crystal  symmetry  system  functional  remark  IP [eV]  lab value
SnSb2Te4  R-3m  2D sheet, 1 layer  r²SCAN  -  4.99  -
rutile ZnF2  P42/mnm  (001) surface, 4.7 Å film  GGA-PBEsol  -  7.77  -
CdSe  -  (10-10) surface slab, about 15 Å thick  RPBE  -  5.56  -
MgZnSe2  R-3m  (10-10) surface, 5.5 Å film  GGA-PBEsol  -  5.05  -
Ga2AlSbAs2  Imm2  (010)-oriented surface, 18.8 Å film  PBE+D3(BJ)  -  4.70  -
GaAsP2Se6  R3  2D sheet, 1 layer  r2SCAN+rVV10  -  5.37  -
Bi3SbTe6  -  2D sheet  PBEsol+D3(BJ)  -  5.32  -
HAlO2  -  neutral missing O atom (4-fold site) in a sheet, 32-atom cell  GGA-PBEsol  doubtful  3.22  -
In2AlAsSb2  Imm2  (010)-oriented surface, 13.2 Å film  LDA  -  4.77  -
orthorhombic GeS  Pnma  2D sheet, 2 layers  optB88-vdW  -  4.92  GeS (orthorhombic layered, Pnma): ionisation energy 5.74 eV (XPS)
ordered Cd0.5Hg0.5S  Pca2_1  (100)-oriented surface, 7.2 Å film  GGA-PBE  -  5.82  -
HfO2  P42/nmc  (100) surface, 7.2 Å film  PBE0@PBE  -  7.56  -
zinc-blende HgS  -  (110)-oriented surface, 8.4 Å film  WC  -  5.38  HgS (phase not stated): ionisation energy 5.9 eV (photoelectric threshold)
BaS  -  (110) film, about 11 Å thick  PW91  -  3.64  -
SnO  -  2D sheet  BLYP  -  5.19  -
LaSH  P4/nmm  (100) surface, 12.2 Å film  r2SCAN+SOC  -  4.00  -